compound	symmetry	case	functional	remark	result	lab value
cadmium silicon phosphide (CdSiP2)	I-42d, tetragonal	tantalum substitutional on cadmium, 1 in every 10 substituted	DFT-PBEsol	-	total spin moment per cell 1 μ_B; maximum spin magnetic moment on a single atom 0.388 μ_B	-
BTO (BaTiO3)	C2221, orthorhombic	hydrogen substitutional on oxygen (site 5 of 5), 1 in every 18 substituted	PBEsol+DMFT	doubtful: the result may have an error that comes from the set-up or the analysis	highest long-lived on-site d-electron moment in the paramagnetic (PM) phase 0.059 μ_B; maximum equal-time d-shell moment 1.113 μ_B	-
B1 cadmium selenide	-	silver substitutional on cadmium, 1 in every 16 substituted	r²SCAN+D3(BJ)-ATM	-	substitution energy E_sub 1.5 eV	-
AlGa2La4	R-3m, rhombohedral	copper substitutional on gallium, 1 in every 8 substituted	PET-OMAD-S (machine-learned potential)	-	substitution energy E_sub 0.5 eV	-
CuBSSe	I212121, orthorhombic	gallium substitutional on boron, 1 in every 10 substituted	hybrid DFT (HSE06)	-	calculated maximum bandgap in the neighbourhood of the Fermi energy 2.655 eV; calculated energy of the lowest unoccupied state relative to the highest occupied state 2.655 eV	-
Nb2VAu2	I4/mmm	(001) surface, 22.8 Å film	BLYP	-	surface energy 0.7 J/m²	-
MgSiPAs	I212121, orthorhombic	tellurium substitutional on arsenic, 1 in every 10 substituted	DFT (r2SCAN)	-	substitution energy E_sub 1.3 eV	-
Heusler AlCo2Nb	Fm-3m, cubic	-	DFT (r2SCAN)	-	density of states within about 0.4 eV of the Fermi energy 0.250 states/eV per atom; electron spin polarization in an energy window around EF 89.24 %; maximum spin magnetic moment on a single atom 1.187 μ_B	ordered moment 0.67 μB (for Co)
Zr2HfS3Se3	R3, rhombohedral	two-dimensional crystal, 3L	r²SCAN+D3(BJ)	-	electron effective mass m* 0.48 m_e	-
AlNiO4	Pmmm, orthorhombic	-	BEEF-vdW	-	volume 9 Å³/atom	-
TiMg7H16	Fm-3m, cubic	neutral titanium on the magnesium site (site 2 of 2), 24-atom supercell	hybrid DFT (HSE06)	-	density of states within about 0.4 eV of the Fermi energy 0.069 states/eV per atom; total spin moment per cell 2.307 μ_B; maximum spin magnetic moment on a single atom 0.669 μ_B	-
In3Pt2	P-3m1, trigonal	aluminum substitutional on platinum, 1 in every 12 substituted	SevenNet-l3i5 (machine-learned potential)	-	substitution energy E_sub 1.2 eV	-
Ge2Si	P31m, trigonal	neutral germanium vacancy (next to 4 Ge), 36-atom supercell	LAK	doubtful: the moment doesn't fit the electron count, so bands are partly filled on this k-mesh	total spin moment per cell 0.500 μ_B; maximum spin magnetic moment on a single atom 0.131 μ_B	-
AgY4SeS2	P2/m, monoclinic	tellurium substitutional on sulfur (site 2 of 2), 1 in every 8 substituted	hybrid DFT (HSE06)	-	substitution energy E_sub 1.6 eV	-
(1 1 0) Rb2Te5 surface	C2/m, monoclinic	20.2 Å thick film	DFT (r2SCAN)	-	calculated direct band gap 1.052 eV	-
Ag3In2GaSe6	C2	Zn substituting for In (site 1 of 3), 1 in 4	hybrid DFT (HSE06)	doubtful: it includes the strain energy of another functional's geometry	substitution energy E_sub 1.0 eV	-
hexagonal cadmium sulphide	-	-	DFT-PBEsol	-	calculated maximum bandgap in the neighbourhood of the Fermi energy 1.093 eV; calculated energy of the lowest unoccupied state relative to the highest occupied state 1.093 eV	band gap 2.58 eV (at 1.3 K)
(10-10) MoTa2N3 surface	P-62m, hexagonal	13.4 Å thick film	DFT-PBEsol	-	calculated band gap 0.0 eV	-
InPd3	Pm-3m, cubic	cobalt substitutional on palladium, 1 in every 24 substituted	MACE-MPA-0 (machine-learned potential)	-	substitution energy E_sub 0.9 eV	-
(1 0 0) Ir2BaBAs surface	I4mm, tetragonal	9.9 Å thick film	DFT (r2SCAN)	-	surface energy 1.3 J/m²	-
(0 0 1) In3AgAu6 surface	P21/m, monoclinic	10.1 Å thick film	DFT-PBEsol	-	density of states within about 0.2 eV of the Fermi energy 0.291 states/eV per atom	-
TlLi3	Fm-3m, cubic	neutral oxygen interstitial defect, 32-atom supercell	DFT-PBEsol	-	density of states within about 0.4 eV of the Fermi energy 0.357 states/eV per atom	-
BiYLi2Te4	P2/m, monoclinic	neutral yttrium vacancy, 32-atom supercell	mBEEF	doubtful: the moment doesn't fit the electron count, so bands are partly filled on this k-mesh	total spin moment per cell 2.568 μ_B; maximum spin magnetic moment on a single atom 0.257 μ_B	-
(1 0 0) Ni2SrSi surface	Pmmn, orthorhombic	7.9 Å thick film	SG4	doubtful	density of states within about 0.2 eV of the Fermi energy 0.536 states/eV per atom	-
SnGe6Si9	Pm, monoclinic	neutral lithium interstitial defect, 32-atom supercell	r²SCAN+SOC	-	calculated energy of the lowest unoccupied state relative to the highest occupied state 0.000 eV	-
AgAuMg2	Fm-3m, cubic	-	hybrid DFT (HSE06)	doubtful: it includes the strain energy of another functional's geometry	E_f -0.4 eV atom⁻¹	-
Ca2Pd6Sn	P-3m1	(0001) surface, 6.0 Å film	r²SCAN+D3(BJ)+SOC	-	electron work function 4.3 eV	-
FeCrSi	F-43m, cubic	-	SevenNet-0 (machine-learned potential)	-	E_f -0.1 eV atom⁻¹	-
Si2GeC2	Cm	-	AM05	-	calculated band gap 0.0 eV	-
strontium iron niobate (Sr2FeNbO6)	Fm-3m, cubic	zinc substitutional on iron, 1 in every 4 substituted	hybrid DFT (HSE06)	not the ground state	calculated maximum bandgap in the neighbourhood of the Fermi energy 2.015 eV; calculated energy of the lowest unoccupied state relative to the highest occupied state 0.000 eV; total spin moment per cell 14 μ_B; maximum spin magnetic moment on a single atom 4.101 μ_B	undoped Sr2FeNbO6 (cubic double perovskite, Fm-3m): band gap 2.06 eV
GaFe6V	P4/mmm, tetragonal	-	DFT (r2SCAN)	doubtful	density of states within about 0.4 eV of the Fermi energy 0.601 states/eV per atom; electron spin polarization in an energy window around EF -25.24 %; maximum spin magnetic moment on a single atom 2.718 μ_B	-
(0 1 0) VNbO5 surface	P21/m, monoclinic	9.2 Å thick film	hybrid DFT (HSE06)	-	surface energy 0.7 J/m²	-